Calculated properties

According to r2SCAN, the fcc La(001) surface (film 12.8 angstroms in thickness) has an E_vac − E_F of 2.7 eV. When La (P63/mmc) is measured, the work function is 3.4 eV (polycrystal, preferred literature value). At the r2SCAN level, the (001) surface of Cu3Al [Pmmn] (4.6 Å film) shows an E_vac − E_F of 4.8 eV. According to LDA, a (110) film of NaBi (about 14 Å thick ({100} on the underlying cubic axes), with K for the outermost Na) has an E_vac − E_F of 2.3 eV. According to PBE+D3(BJ), a sheet of Sc2SeTe2 [R-3m] (3 layers) has an E_vac − E_F of 5.1 eV. According to PBEsol, the orthorhombic ZrTiSi₂(010) surface [Pmn2₁] (film 13.4 angstroms in thickness) has an E_vac − E_F of 2.7 eV. At the PBE+D3(BJ) level, a sheet of HfSnS2Se2 [P2/m] (1 layer) shows an E_vac − E_F of 5.9 eV. At the LDA level, a (101̄0) thin film of TiCrSb₂ (~14 Å thick) shows an E_vac − E_F of 4.9 eV. At the LDA level, the tetragonal Ta₂Si(101) surface [I4/mcm] (film 3.9 angstroms in thickness) shows an E_vac − E_F of 4.2 eV. At the PBE level, the hexagonal WP(112̄0) surface [P6̄m2] (film 9.6 angstroms in thickness) shows an E_vac − E_F of 4.5 eV. At the PBEsol level, the (111) surface of Pd [Fm-3m] (6.7 Å film) shows an E_vac − E_F of 5.4 eV. In the lab, the (111) surface of Pd (Fm-3m) shows a work function of 5.55 eV ((111) face). At the PBEsol level, the (100) surface of CoNiCu [Imm2] (4.9 Å film) shows an E_vac − E_F of 4.6 eV. At the PBE level, the hexagonal TaC(112̄0) surface [P6₃mc] (film 6.9 angstroms in thickness) shows an E_vac − E_F of 4.3 eV. In the lab, TaC (Fm-3m) shows a work function of 3.7 eV (vacuum work function). At the PBE+D3(BJ) level, a sheet of NbWS4 [Cm] (1 layer) shows an E_vac − E_F of 5.8 eV. At the LDA level, v_{S}⁰ (next to 1 Mo and 2 Re) in a sheet of MoReS₄ (36 atoms/cell) (remark: doubtful) shows an E_vac − E_F of 4.6 eV. According to PBE, a 2D slab of WVSe₃S (remark: doubtful) has an E_vac − E_F of 5.2 eV. According to MS2, the 4H-Ag(0001) surface (film 16.5 angstroms in thickness) has an E_vac − E_F of 4.5 eV. When Ag (Fm-3m) is measured, the work function is 4.64 eV.